Simulation summary

Calculations on Mn1 O13 Pb4 Sb3 [Cm] with r²SCAN+U yield an energy offset ΔE to the next same-spin valence band of 0.58 eV.

Calculations on Gd2Zr2O7 [Fd-3m] with HSE yield a calculated minimum direct energy gap of 4.70 eV.

With r²SCAN + spin-orbit coupling, we obtain for C4H6B12Cs2I12N2 [C2/m] a spin splitting ΔE_VB of 0.00 meV, a valence-band spin-splitting coefficient α of 0.00 eV Å, a spin-splitting energy ΔE (CB) of 0.00 meV and a spin-splitting strength α in the conduction band of 0.00 eV Å.

Calculations on La1 P2 Pt2 Sr1 [P63/mmc] with r²SCAN yield an atomic volume of 21.6 Å3/atom.

Calculations on O8 Pd3 Sb1 [R-3m] with r²SCAN yield an interband ε_2 at 3 eV of 7.8 and an interband ε_2 at 5 eV of 6.2.

Calculations on HoCd [Pm-3m] with r²SCAN yield a NN Ho–Cd separation of 3.21 Å.

Calculations on rocksalt MgTe with r²SCAN+rVV10 yield an atomic volume of 26.0 Å3/atom. Experiment gives MgTe (P63mc) a volume of 33.00 Å³/atom (diffraction).

Calculations on Cu1 Ge1 Se3 [P21/m] with r²SCAN+rVV10 yield a ratio of absorption cross-section to particle volume for a small sphere suspended in water at wavelengths of 400 to 700 nm of 13 μm²/μm³ and a ratio of absorption cross-section to particle volume for a small sphere suspended in water at wavelengths of 700 to 1350 nm of 6.9 μm²/μm³.

Calculations on C10H10N4O2S2 [P-1] with r²SCAN+rVV10 yield a NN C–S separation of 1.72 Å.

With r²SCAN, we obtain for K1 O6 Pt1 Te1 [P312] an electric field gradient V_zz at O of -13.5 ×10²¹ V/m², an EFG asymmetry parameter η at the O site of 0.70, an absolute value of the nuclear quadrupole coupling constant of oxygen of 8.33 MHz and a position of the highest-frequency peak in the oxygen NQR spectrum of 2.32 MHz.

Calculations on Ca2Ru2As2N [C2/m] with r²SCAN yield an electric field gradient V_zz at Ca of 1.05 ×10²¹ V/m², an EFG asymmetry parameter η at the Ca site of 0.64, an absolute value of the nuclear quadrupole coupling constant of calcium of 1.04 MHz, a position of the highest-frequency peak in the calcium NQR spectrum of 0.212 MHz, an electric field gradient V_zz at Ru of 2.85 ×10²¹ V/m² and an EFG asymmetry parameter η at the Ru site of 0.47.

With r²SCAN+U, we obtain for B1 Fe1 H1 O9 P2 Rb1 [P21/c] an absolute value of the nuclear quadrupole coupling constant of boron of 0.200 MHz and a position of the highest-frequency peak in the boron NQR spectrum of 0.105 MHz.

Calculations on Ga1 Sc1 Se5 Sr2 [Cmc21] with r²SCAN+rVV10 yield an electric field gradient V_zz at Sc of 0.82 ×10²¹ V/m², an EFG asymmetry parameter η at the Sc site of 0.51, an absolute value of the nuclear quadrupole coupling constant of scandium of 4.34 MHz, a position of the highest-frequency peak in the scandium NQR spectrum of 0.905 MHz, an electric field gradient V_zz at Ga of -4.52 ×10²¹ V/m² and an EFG asymmetry parameter η at the Ga site of 0.74.

Calculations on Mn1 Ni1 S3 [R-3] with r²SCAN yield a plasma frequency ω_p of 0.28 eV, a √⟨v_F²⟩ of 1.38 ×10⁵ m/s, an interconnect figure of merit ρλ of 998 ×10⁻¹⁶ Ω m², a minimum unscreened plasma frequency of 0.27 eV, an ω_p,max of 0.28 eV and a ρ × λ (best axis) of 985 ×10⁻¹⁶ Ω m².

With r²SCAN+rVV10, we obtain for F13 Sb2 [P-1] a distance between nearest fluorine atoms of 1.38 Å and a NN Sb–F separation of 1.86 Å.

With r²SCAN+rVV10, we obtain for C4H6CdClN2O4P [P-1] an electric field gradient V_zz at Cd of -4.02 ×10²¹ V/m², an EFG asymmetry parameter η at the Cd site of 0.30, an electric field gradient V_zz at P of -2.49 ×10²¹ V/m², an EFG asymmetry parameter η at the P site of 0.70, an electric field gradient V_zz at Cl of -6.26 ×10²¹ V/m² and an EFG asymmetry parameter η at the Cl site of 0.88.

Calculations on Rb2RuBr6 [Fm-3m] with r²SCAN+rVV10 yield a calculated band gap of 0.24 eV.

Calculations on BaLaRh2In4 [Amm2] with r²SCAN yield an interband ε_2 at 0.5 eV of 36, an interband ε_2 at 0.75 eV of 30, an interband ε_2 at 1 eV of 26, an interband ε_2 at 1.25 eV of 22, an interband ε_2 at 1.5 eV of 18 and an interband ε_2 at 2 eV of 19.

Calculations on Br5 Cs1 Sn2 [I4/mcm] with r²SCAN+rVV10 yield an electron occupation of the 5p subshell per cesium atom of 6.0, an occupied Cs 5p band center relative to the valence band maximum of -6.84 eV, an electron occupation of the 5s subshell per tin atom of 1.9, an occupied Sn 5s band center relative to the valence band maximum of -4.71 eV, an electron occupation of the 5p subshell per tin atom of 1.5 and an electron occupation of the 4p subshell per bromine atom of 5.4.

Calculations on Ni2CuAl3 [P4/mmm] with r²SCAN yield a nickel 3d density of states at the Fermi energy per eV per nickel atom of 0.40, a copper 3d density of states at the Fermi energy per eV per copper atom of 0.053 and an aluminum 3p density of states at the Fermi energy per eV per aluminum atom of 0.22.

With r²SCAN, we obtain for In1 Sn1 Y1 [P3m1] a real part of the relative permittivity at 633 nm of 6.8 and an Im(ε) at 633 nm of 19.

Calculations on H6 K2 Pd1 [Fm-3m] with r²SCAN yield a VB1–VB2 splitting of 0.00 eV.

With r²SCAN+rVV10 shifted to the HSE06 gap, we obtain for Br2 Eu1 [P4/n] an ordinary refractive index at 589 nm of 1.93 and a refractive index n in the crystallographic c direction at λ = 589 nm of 1.91.

With r²SCAN, we obtain for LaAu8Bi3 [R3m] a worst-axis ρ_0λ of 44.1 ×10⁻¹⁶ Ω m².

With r²SCAN, we obtain for O8 Sb3 Ta1 [Pc] an electron effective mass m_e* at 2° from a of 0.43 m₀, a m_e*[010] of 0.54 m₀ and a m_e* at 2° from the ab-plane normal of 1.1 m₀.

Calculations on Cu1 La2 O6 Zn1 [R-3] with r²SCAN yield an interband ε_2 at 0.5 eV of 8.2, an interband ε_2 at 0.75 eV of 2.8, an interband ε_2 at 1 eV of 3.3, an interband ε_2 at 1.25 eV of 15, an interband ε_2 at 1.5 eV of 15 and an interband ε_2 at 2 eV of 6.5.

With r²SCAN, we obtain for Cm [Fm-3m] a ratio of absorption cross-section to particle volume for a small sphere suspended in water at wavelengths of 400 to 700 nm of 16 μm²/μm³ and a ratio of absorption cross-section to particle volume for a small sphere suspended in water at wavelengths of 700 to 1350 nm of 3.9 μm²/μm³.

With r²SCAN+rVV10, we obtain for NaTl2PaTe4 [P2/m] a m* of holes at 2° from the normal to (001) of 0.39 m₀, an effective mass of holes in the b direction of 1.2 m₀ and a m_h* (2° from a) of 1.5 m₀.

With r²SCAN+rVV10, we obtain for C16H15NO2S [P-1] an absolute value of the nuclear quadrupole coupling constant of sulfur of 34.8 MHz and a position of the highest-frequency peak in the sulfur NQR spectrum of 17.9 MHz.

Calculations on Cs2RbPuF6 [Fm-3m] with r²SCAN yield a distance to the convex hull of 35 meV per atom, a cohesive energy of 4.45 eV atom⁻¹, a density of 4.92 g/cc and an energy of formation including the spin-orbit interaction of -3.377 eV atom⁻¹.

With r²SCAN shifted to the HSE06 gap, we obtain for Hf1 N2 Sr1 [P4/nmm] an ordinary refractive index at 589 nm of 2.51 and a refractive index n in the crystallographic c direction at λ = 589 nm of 2.60.

Calculations on ordered AuIn0.5Al0.5 [P21/m] with r²SCAN yield a ratio of absorption cross-section to particle volume for a small sphere suspended in water at wavelengths of 400 to 700 nm of 11 μm²/μm³ and a ratio of absorption cross-section to particle volume for a small sphere suspended in water at wavelengths of 700 to 1350 nm of 2.6 μm²/μm³.